First-principles data

GLLB-SC run on Bi2Te2O, freestanding sheet finished: theoretical band gap = 1.8 eV
PBE+U run on CaCr2F10 (C2, no. 5) finished: volume = 16 Å³ per atom
PET-OMAD-S (machine-learned potential) run on PtCu5 (Cmmm, no. 65), +2% uniaxial strain parallel to [001] finished: energy relative to the unstrained cell = 1.392 meV/atom, uniaxial stress, positive in tension = 1.915 GPa
rev-vdW-DF2 run on CrTaSe4 (P-6m2, no. 187) (remark: doubtful) finished: theoretical band gap = 0.0 eV
HSE06 hybrid DFT run on Y2HfTiO7 (Cm, no. 8), (100) in-plane biaxial strain of +1% finished: theoretical smallest direct gap = 6.029 eV
GGA-PBEsol run on C5Si (P3m1), +1.5% biaxial strain in the (0001) plane finished: electron effective mass = 0.42 electron masses
HSE06@PBE run on sodium lutetium sulfide (R-3m, no. 166) finished: theoretical smallest direct gap = 4.436 eV
GGA-PBEsol run on SiGe (Cm, no. 8) finished: volume = 21 Å³ per atom
DFT-LDA run on AgAuSb (P4/nmm) finished: density = 10.89 g/cm³, mean distance to the nearest neighbour = 2.763 Å, lattice constant a = 4.616 Å, lattice constant c = 6.107 Å, mean distance from the Ag site to its 6 nearest neighbours = 2.871 Å
GGA-PBE run on AgCuSn2 (Pmma, no. 51) finished: formation energy = 0.0 eV per atom
r2SCAN meta-GGA run on Ba2LaNbO6 (P4/mmm), at 7.5 GPa finished: density of states within about 0.2 eV of the Fermi level = 0.182 states/eV per atom
GGA-PBEsol run on orthorhombic barium chloride (Pnma, no. 62), (100) in-plane biaxial strain of -0.75% finished: volume = 28 Å³ per atom; vs lab value: unstrained BaCl2 (Pnma): volume = 29.24 Å³/atom (diffraction)